[PET-OMAD-S (machine-learned potential)] MoW2 (No. 139), on the lattice of NbW2 (remark: without LO-TO splitting): highest Γ-point phonon frequency = 229 cm^-1
[DFT (PBEsol)] tetragonal rutile stannic oxide, -0.5% uniaxial strain along [001]: wavenumber of the lowest-lying optical phonon at the Brillouin zone centre (negative if imaginary) = 101.6 cm^-1, orientation-averaged phonon thermal conductivity at room temperature = 39.31 W/(m K), κ_lat ⊥ c at room temperature = 32.60 W/(m K), c-axis lattice thermal conductivity at room temperature = 52.73 W/(m K), isotropic average of the lattice thermal conductivity tensor at room temperature in the absence of isotopic disorder = 41.50 W/(m K) [experiment: unstrained SnO2 (P42/mnm): thermal conductivity = 0.295 W/(cm K) (ceramic, 314.6 K, 98 wt% SnO2, bulk density 6.62 g/cm3); unstrained SnO2 (rutile, P42/mnm): thermal conductivity = 55 W/(m K) (in the basal plane); unstrained SnO2 (tetragonal, P42/mnm): thermal conductivity = 51.4 W/(m K) (single crystal, along c, 298 K, laser flash)]
[hybrid DFT (HSE06)] B1 potassium hydride: theoretical band gap Eg = 4.53 eV
[GW (G0W0@PBE)] B3 beryllium selenide, -2.25% biaxial strain in the (001) plane, other dimensions held: theoretical band gap Eg = 3.60 eV [experiment: unstrained BeSe (F-43m): band gap = 4.2 eV]
[HSE06@PBE] MoS4Sr (No. 88): theoretical smallest valence-to-conduction band gap at the same k-point = 1.838 eV
[PET-OMAD-S (machine-learned potential)] LiMgPtSn (No. 216): K0 = 91 GPa
[DFT (PBEsol)] K7NaO4 (No. 215): electron band mass = 0.39 m_e
[DFT (PBEsol)] ferroelectric sodium nitrite, +0.5% biaxial strain in the (010) plane: theoretical band gap Eg = 2.40 eV [experiment: unstrained NaNO2 (Imm2): optical gap = 3.14 eV (single crystal, 298 K, approximate, optical absorption edge)]
[DFT (PBEsol)] Ga2NP (No. 115): K0 = 118 GPa
[DFT (r2SCAN)] L12 scandium trialuminide, on the lattice of ScGa3 (remark: doubtful): electron-phonon coupling constant λ = 0.197
[DFT (r2SCAN)] Al2Ga2Sr (No. 164): volume = 24.0 Å^3/atom
[DFT (PBE)] Cu (copper): volume = 12.1 Å^3/atom [experiment: volume = 11.49 Å³/atom (180 K, diffraction)]
[DFT (PBE)] Hg2STe (No. 156): volume = 31.9 Å^3/atom
[PET-OMAD-S (machine-learned potential)] delafossite copper gallium oxide (No. 166), +2% biaxial strain in the (0001) plane, other dimensions held: ΔE vs. the undeformed cell = 8.283 meV atom⁻¹, mean in-plane stress σ∥ (positive = tensile) = 5.829 GPa
[DFT (PBEsol)] B1 rubidium chloride (remark: without LO-TO splitting): highest Γ-point phonon frequency = 113 cm^-1 [experiment: RbCl (Fm-3m): highest zone-centre phonon = 118 cm⁻¹ (film, far-infrared transmission)]
[DFT (PBEsol)] MgO (Fm-3m), at 12 GPa: volume = 8.7 Å^3/atom [experiment: MgO (Fm-3m) at ambient pressure: volume = 9.34 Å³/atom (diffraction)]
[DFT (r2SCAN)] H4Na2Pt (No. 139), -1% biaxial strain in the (001) plane: ΔE vs. the undeformed cell = 0.524 meV atom⁻¹, mean in-plane stress σ∥ (positive = tensile) = -0.671 GPa
[SevenNet-0 (machine-learned potential)] MoN4Nb3 (No. 187) (remark: without LO-TO splitting): highest Γ-point phonon frequency = 577 cm^-1
[PET-OMAD-S (machine-learned potential)] antifluorite magnesium germanide: polycrystalline longitudinal sound velocity = 5.525 km/s, polycrystalline transverse sound velocity = 3.357 km/s, Debye temperature ΘD from the average sound velocity = 397.6 K [experiment: Debye temperature = 488 K]
[MACE-MPA-0+D3(BJ) (machine-learned potential)] MgSiO3 (magnesium metasilicate) (No. 167) (remark: without LO-TO splitting): highest Γ-point phonon frequency = 1029 cm^-1 [experiment: MgSiO3 (R-3): highest zone-centre phonon = 802 cm⁻¹ (powder, 293 K, Raman spectroscopy)]
[DFT (PBEsol)] BeS2Zn (No. 156), -1% uniaxial strain along [0001]: avg. transverse strain εT = 0.237 %
[PET-OMAD-S (machine-learned potential)] CuGaTi2 (No. 123): K0 = 118 GPa
[DFT (PBEsol)] La2O2Te (lanthanum oxytelluride) (No. 139), +3% biaxial strain in the (001) plane (remark: doubtful): electron band mass = 1.45 m_e
[DFT (PBEsol)] δ-TiH2 (Fm-3m), at 1.5 GPa (remark: without LO-TO splitting): highest Γ-point phonon frequency = 1325 cm^-1